## KNaIn2Si2 (space group P4mm)
LDA results
remark: doubtful
DOS near E<sub>F</sub> (about ±0.2 eV): 0.166 states/eV per atom

## InCu (space group P6<sub>3</sub>/mmc), under 10 GPa pressure
SOGGA results
DOS near E<sub>F</sub> (about ±0.2 eV): 0.414 states/eV per atom
average band velocity magnitude at E<sub>F</sub>: 10.65 10⁵ m/s

## fcc Ir (space group Fm-3m), +1.6% uniaxial strain along [110]
LDA results
DOS near E<sub>F</sub> (about ±0.2 eV): 0.936 states/eV per atom
average band velocity magnitude at E<sub>F</sub>: 7.749 10⁵ m/s
polarization-averaged intraband plasma energy: 10.57 eV
orientation-averaged ρλ product: 3.704 10⁻¹⁶ Ω m²
energy relative to the unstrained structure: 6.412 meV/atom
uniaxial stress (+ tensile, − compressive): 9.234 GPa
experimental value: Ir (Fm-3m): product of resistivity and mean free path = 3.8 10⁻¹⁶ Ω m² (film, 295 K, by Fuchs' model, Fuchs-Sondheimer fit of resistivity against thickness)

## WRuAl<sub>2</sub> (space group Ama2), in the WRuIr<sub>2</sub> lattice
r²SCAN+D3(BJ)-ATM results
remark: doubtful
DOS near E<sub>F</sub> (about ±0.2 eV): 0.542 states/eV per atom

## Sc<sub>3</sub>Bi<sub>2</sub>Se (space group Immm)
r²SCAN+SOC results
DOS near E<sub>F</sub> (about ±0.2 eV): 0.430 states/eV per atom

## Mo<sub>2</sub>VC<sub>2</sub> (space group R-3m), in the Ta<sub>2</sub>VC<sub>2</sub> lattice
r2SCAN results
DOS near E<sub>F</sub> (about ±0.2 eV): 0.689 states/eV per atom
polarization-averaged intraband plasma energy: 5.631 eV
bare in-plane plasma frequency ω<sub>p</sub>,ab: 6.026 eV
Drude plasma energy ħω_p along the c axis: 4.743 eV
orientation-averaged ρλ product: 7.575 10⁻¹⁶ Ω m²
product of resistivity and electron mean free path in the ab plane: 6.731 10⁻¹⁶ Ω m²

## cubic NbC
PBEsol results
DOS near E<sub>F</sub> (about ±0.2 eV): 0.359 states/eV per atom
average band velocity magnitude at E<sub>F</sub>: 8.186 10⁵ m/s
polarization-averaged intraband plasma energy: 7.581 eV
orientation-averaged ρλ product: 7.087 10⁻¹⁶ Ω m²

## Eu4MgSe2Te3 (space group R3m)
PBEsol results
DOS near E<sub>F</sub> (about ±0.2 eV): 1.565 states/eV per atom
spin polarization around the Fermi energy: 95.82 %
largest local magnetic moment (spin contribution): 6.835 μ_B

## TaSe<sub>2</sub> (space group R-3m), [1-100]–[11-20] shear strain: +3.38%
r²SCAN+rVV10 results
DOS near E<sub>F</sub> (about ±0.2 eV): 0.534 states/eV per atom
average band velocity magnitude at E<sub>F</sub>: 5.090 10⁵ m/s

## LaTiPt<sub>2</sub>Zn (space group I-4m2), +1.5% equibiaxial strain in (100)
r2SCAN results
DOS near E<sub>F</sub> (about ±0.2 eV): 0.960 states/eV per atom
energy relative to the unstrained structure: 1.398 meV/atom
half-trace of the in-plane stress tensor (compression negative): 0.984 GPa

## Ti<sub>5</sub>Co (space group P4/mmm)
HSE06 results
remark: doubtful: the cells may be in different spin or electronic states, so their differences needn't come from the stated change
DOS near E<sub>F</sub> (about ±0.2 eV): 0.803 states/eV per atom

## Hf6NiSb2 (space group P-62m)
BEEF-vdW results
DOS near E<sub>F</sub> (about ±0.2 eV): 0.589 states/eV per atom

## Pt<sub>2</sub>B (space group P6<sub>3</sub>/mmc)
WC results
DOS near E<sub>F</sub> (about ±0.2 eV): 0.577 states/eV per atom

## MgLaAgAu (space group R3m)
N12-SX results
DOS near E<sub>F</sub> (about ±0.2 eV): 0.588 states/eV per atom
average band velocity magnitude at E<sub>F</sub>: 6.397 10⁵ m/s

## Ga<sub>2</sub>Al<sub>2</sub>N<sub>3</sub>P (space group P3m1), +2.4% [1-100] uniaxial strain, lateral dimensions fixed
r2SCAN results
DOS near E<sub>F</sub> (about ±0.2 eV): 0.036 states/eV per atom
energy relative to the unstrained structure: 6.248 meV/atom
uniaxial stress (+ tensile, − compressive): 6.392 GPa

## VWCu<sub>2</sub> (space group Cmmm)
rMS-RPBEl results
DOS near E<sub>F</sub> (about ±0.2 eV): 1.063 states/eV per atom
average band velocity magnitude at E<sub>F</sub>: 3.166 10⁵ m/s

## SnSi<sub>2</sub>Ge<sub>3</sub> (space group P3m1), -1% equibiaxial strain in (0001)
PBEsol results
DOS near E<sub>F</sub> (about ±0.2 eV): 0.112 states/eV per atom
energy relative to the unstrained structure: 2.458 meV/atom
half-trace of the in-plane stress tensor (compression negative): -1.522 GPa

## luzonite Cu<sub>3</sub>AsS<sub>4</sub>, uniaxial [100] strain of +3%
r2SCAN results
DOS near E<sub>F</sub> (about ±0.2 eV): 0.085 states/eV per atom
energy relative to the unstrained structure: 3.143 meV/atom
uniaxial stress (+ tensile, − compressive): 1.856 GPa

## Ru<sub>4</sub>PdSi<sub>5</sub> (space group P4/mmm)
LDA results
DOS near E<sub>F</sub> (about ±0.2 eV): 0.214 states/eV per atom

## CrB-type VB
SCAN+rVV10 results
DOS near E<sub>F</sub> (about ±0.2 eV): 0.284 states/eV per atom
average band velocity magnitude at E<sub>F</sub>: 4.204 10⁵ m/s

## Mg<sub>3</sub>RhAl<sub>3</sub>Si<sub>2</sub> (space group P-62m)
rVV10 results
DOS near E<sub>F</sub> (about ±0.2 eV): 0.375 states/eV per atom

## VCr (space group Pm-3m)
HSE06 results
DOS near E<sub>F</sub> (about ±0.2 eV): 0.678 states/eV per atom
average band velocity magnitude at E<sub>F</sub>: 6.820 10⁵ m/s

## CaIr<sub>2</sub>SiGe (space group I4mm)
optPBE-vdW results
DOS near E<sub>F</sub> (about ±0.2 eV): 0.279 states/eV per atom

## Ta4CN3 (space group Cmm2)
WC results
DOS near E<sub>F</sub> (about ±0.2 eV): 0.411 states/eV per atom

## LaYCuZn (space group F-43m), on the lattice of LaYAgZn
MS2 results
DOS near E<sub>F</sub> (about ±0.2 eV): 0.938 states/eV per atom
average band velocity magnitude at E<sub>F</sub>: 3.326 10⁵ m/s

## ZrCdCu (space group P-6m2)
r2SCAN results
DOS near E<sub>F</sub> (about ±0.2 eV): 0.555 states/eV per atom
average band velocity magnitude at E<sub>F</sub>: 4.490 10⁵ m/s
polarization-averaged intraband plasma energy: 4.529 eV
bare in-plane plasma frequency ω<sub>p</sub>,ab: 2.703 eV
Drude plasma energy ħω_p along the c axis: 6.851 eV
orientation-averaged ρλ product: 12.72 10⁻¹⁶ Ω m²

## CaHfPt<sub>2</sub>Sn (space group I-4m2)
vdW-DF3-opt2 results
DOS near E<sub>F</sub> (about ±0.2 eV): 0.621 states/eV per atom

## Mn<sub>2</sub>Bi (space group P4/nmm)
HSE06 results
remark: not the ground state
DOS near E<sub>F</sub> (about ±0.2 eV): 0.247 states/eV per atom
spin polarization around the Fermi energy: -2.64 %
G<sub>Hill</sub>: 22.48 GPa
aggregate Young's modulus Y (VRH): 59.05 GPa
C<sub>11</sub>: 84.20 GPa
C<sub>12</sub>: 34.57 GPa

## PdNi<sub>2</sub>Al (space group P4/mmm)
LDA (VWN) results
DOS near E<sub>F</sub> (about ±0.2 eV): 1.014 states/eV per atom
average band velocity magnitude at E<sub>F</sub>: 2.425 10⁵ m/s
spin polarization around the Fermi energy: -27.04 %
largest local magnetic moment (spin contribution): 0.248 μ_B

## SrMgCu<sub>2</sub> (space group R3m)
HSE06 results
DOS near E<sub>F</sub> (about ±0.2 eV): 0.400 states/eV per atom
average band velocity magnitude at E<sub>F</sub>: 7.183 10⁵ m/s

## LaY<sub>2</sub>NC<sub>2</sub> (space group P-3m1), +2% equibiaxial strain in (0001)
HSE06 results
DOS near E<sub>F</sub> (about ±0.2 eV): 0.791 states/eV per atom
energy relative to the unstrained structure: 10.35 meV/atom
half-trace of the in-plane stress tensor (compression negative): 4.609 GPa

## Hf<sub>4</sub>BN<sub>3</sub> (space group Pm-3m)
OFR2 results
DOS near E<sub>F</sub> (about ±0.2 eV): 0.274 states/eV per atom